DFT results

Within GGA-PBEsol, Hf₄CN₃ (space group Cmmm) (biaxial ε_∥ = +3%, (100) plane) is found to have a volume of 12 Å³ per atom.
Within GGA-PBE, TaLaBa₂O₆ (space group P4/mmm) is found to have a volume of 17 Å³ per atom.
Within GGA-PBE, Al₃Ga₃N₅P (space group P3m1) is found to have a theoretical band gap of 0.0 eV.
NaCl-type LaSb was studied in r²SCAN, where its volume equals 35 Å³ per atom. In experiments on it, the volume is 34.35 Å³/atom (diffraction).
CaCsBr₂I (space group Pmma) was studied in AM05 (remark: without LO-TO splitting), where its highest zone-center phonon equals 206 cm⁻¹.
Within rigid-ion Morse (force field), TiZrSrBaO₆ (space group Pmmm) (-2.4% [010] uniaxial strain, lateral dimensions fixed) is found to have an energy relative to the unstrained cell of 7.834 meV/atom and a uniaxial stress, positive in tension of -7.973 GPa.
Within r²SCAN, NaLaTi2O6 (space group P4/mmm) is found to have a volume of 12 Å³ per atom.
HgPbTe₂ (space group P3m1) was studied in rVV10, where its formation energy equals -0.1 eV per atom.
Within r²SCAN, Nb₄CN₃ (space group Pm-3m) is found to have a lattice constant a of 4.428 Å, a density of 8.139 g/cm³ and a mean distance to the nearest neighbour of 2.214 Å.
Within MACE-MPA-0 (machine-learned potential), Ni₂LaBO₆ (space group R32) (remark: doubtful: it relaxed to a cell whose proportions differ from the given one's by over 8%) is found to have a lowest optical phonon at the zone centre (negative if imaginary) of -61.02 cm⁻¹.
Al₂Mg₃N₄ (space group C2/c) (biaxial ε_∥ = +1%, (100) plane) was studied in HSE06@PBE, where its theoretical smallest direct gap equals 3.808 eV.
NiIrGeSi (space group Pmn2₁) (strained +1.5% in shear between [010] and [001]) was studied in GGA-PBEsol, where its density of states within about 0.2 eV of the Fermi level equals 0.189 states/eV per atom, its energy relative to the unstrained cell equals 1.314 meV/atom and its shear stress equals 2.023 GPa.
Within r²SCAN, cubic Rb2SiF6 (space group Fm-3m) (+1% uniaxial strain along [001]) is found to have a static dielectric constant of 5.
Within PET-OMAD-S (machine-learned potential), ordered In₀.₅Ga₀.₅Sb (space group P3m1) (uniaxial strain ε = -1.5% along [1-100]) is found to have a lowest optical phonon at the zone centre (negative if imaginary) of 32.99 cm⁻¹.
MgMnSe2 (space group P-3m1) was studied in GGA-PBE (remark: not the ground state), where its formation energy equals -0.8 eV per atom.
InLiTe₂ (space group P3m1) (biaxial ε_∥ = +1.5%, (0001) plane) was studied in GGA-PBEsol (remark: without LO-TO splitting), where its highest zone-center phonon equals 355 cm⁻¹.